Computed values

With PBE, we obtain for a neutral Sb interstitial in In4GaSb5 (R3m) (30-atom cell, from the pure elements) (remark: doubtful: it includes the strain energy of another functional's geometry) a formation energy of 2.26 eV.

Calculations on In3PAsSb (#156) with SevenNet-l3i5 (machine-learned potential) yield a volume of 30.9 Å³ per atom.

With RPBE, we obtain for Ag4Pb2SiGeS8 (C2) (remark: doubtful: it includes the strain energy of another functional's geometry) an energy of mixing from Ag2PbGeS4 and Ag2PbSiS4 in the Aem2 structure of -0.558 meV/atom.

With HSE06@PBE, we obtain for the (100) face of ordered Ba0.5Sr0.5F2 (#31) (8.0 Å thick film) a computed smallest direct gap of 7.899 eV.

With PET-OMat-S (machine-learned potential), we obtain for a neutral tantalum vacancy (VTa) (site 1 of 2) in 6R-tantalum disulfide (24-atom cell, S-rich growth conditions) (remark: doubtful: it includes the strain energy of another functional's geometry) a formation energy of 1.55 eV.

With r2SCAN, we obtain for a neutral tungsten vacancy (VW) in delta-tungsten mononitride (supercell size: 36 atoms) a density of states within about 0.4 eV of the Fermi level of 0.415 states/eV per atom.

Calculations on the (010) face of ordered W0.5Mo0.5 (#65) (13.5 Å thick film) with PBE yield a surface energy of 3.02 J/m².

Calculations on alpha-germanium telluride (#160) with HSE06 yield a computed band gap of 0.83 eV. Experiment gives it a band gap of 0.6 eV (distorted rock salt).

Calculations on a neutral phosphorus vacancy (VP) in chalcopyrite magnesium silicon phosphide (#122) (32-atom supercell, referenced to the pure elements) with PBE yield a formation energy of 2.96 eV.

Calculations on Tl3SbS3 (#160) with rev-vdW-DF2 yield a computed widest gap near the Fermi level of 1.411 eV and a computed gap between filled and empty levels of 1.411 eV. In the lab, it shows a band gap of 1.8 eV.

With WC, we obtain for the (100) face of D022 VNi3 (5.3 Å thick film) a work function of 4.28 eV.

With PBE+D3, we obtain for the (100) face of Ga3N2As (#119) (7.0 Å thick film) a density of states within about 0.2 eV of the Fermi level of 0.093 states/eV per atom.

Calculations on the (11-20) face of NbCu (#194) (4.0 Å thick film) with PBE yield a work function of 4.31 eV.

Calculations on a neutral nitrogen vacancy (VN) in a sheet of BN (boron nitride) (in-plane biaxial strain ε = +1.6%, 32-atom cell, N-rich limit) with PBEsol yield a formation energy of 8.32 eV.

Calculations on the (001) face of α-PbO2-type titanium dioxide (4.9 Å thick film) with LDA+U yield an ionization potential of 7.06 eV. Experiment gives TiO2 (P42/mnm) an ionisation energy of 7.36 eV (single crystal, (001) face, photoelectron spectroscopy).

Calculations on selenium replacing bromine (SeBr) in CdSbS2Br (#12) (x_Se = 16.7%) with HSE06 yield a computed widest gap near the Fermi level of 2.146 eV, a computed gap between filled and empty levels of 0.000 eV, a net spin moment of the cell of 1 μB and a largest spin moment on one atom of 0.117 μB.

Calculations on MnBi2Se2Te2 (R-3m) with LDA yield a volume of 27.2 Å³ per atom.

Calculations on the (110) face of δ-titanium hydride (7.8 Å thick film) with PBE yield a density of states within about 0.2 eV of the Fermi level of 0.504 states/eV per atom.

With PBEsol, we obtain for a neutral interstitial carbon atom (C_i) in A15 Nb3Ir (32-atom cell, Nb-rich growth conditions) a formation energy of 1.82 eV.

Calculations on the (100) surface of NaN3 (C2/m) (14.8 Å film) with HSE06@PBE yield an electron affinity of 0.88 eV.

With PBE, we obtain for Cd4TeSe2S (#111) a bulk modulus of 43 GPa.

With LAK, we obtain for ordered Sn0.5Si0.5C (#115) a volume of 13.2 Å³ per atom.

With LDA, we obtain for Li2AgAl (#216) a density of states within about 0.4 eV of the Fermi level of 0.330 states/eV per atom.

With PBE+D3(BJ), we obtain for Li2AgSb (#63) (remark: doubtful: the gap is so narrow that the bands may be inverted) a hole mass (harmonic mean over directions) of 0.143 m_e.

Calculations on a 2D sheet of Sb2SSeTe (#160) (2L) with PBE+D3(BJ) yield a mean distance to the nearest neighbour of 2.823 Å, a height between the outermost atoms of 16.51 Å and a mean spacing of the layers of 9.476 Å.

With PBEsol, we obtain for aluminum replacing zinc (AlZn) (site 2 of 2) in ordered Cd0.5Zn0.5S (#160) (1 out of 8) a computed widest gap near the Fermi level of 1.075 eV and a computed gap between filled and empty levels of 0.000 eV.

With PBEsol, we obtain for a neutral zinc vacancy (VZn) (site 2 of 3) in MgZn2Te3 (#25) (24-atom supercell, referenced to the pure elements) (remark: doubtful: it includes the strain energy of another functional's geometry) a formation energy of 2.63 eV.

With PET-OMAD-S+D3(BJ) (machine-learned potential), we obtain for the (11-20) face of ordered CdS0.5Se0.5 (#156) (6.4 Å thick film) a surface energy of 0.58 J/m².

Calculations on a (11-20) film of Y2ScAlO6 (about 8 Å thick, with S for the outermost O) with WC yield an electron affinity of 4.10 eV.

With revPBE, we obtain for the (100) surface of eta2-AlCu (C2/m) (10.9 Å film) a work function of 3.88 eV.

With PET-OMAD-S (machine-learned potential), we obtain for a neutral tin vacancy (VSn) in HfSn3S8 (#166) (24-atom supercell, referenced to the pure elements) a formation energy of 2.65 eV.

With HSE06@PBE, we obtain for the (101) face of HfO2 (hafnium oxide) (#137) (11.7 Å thick film) a computed smallest direct gap of 6.245 eV. In the lab, bulk HfO2 (phase not stated) shows a smallest direct gap of 5.9 eV.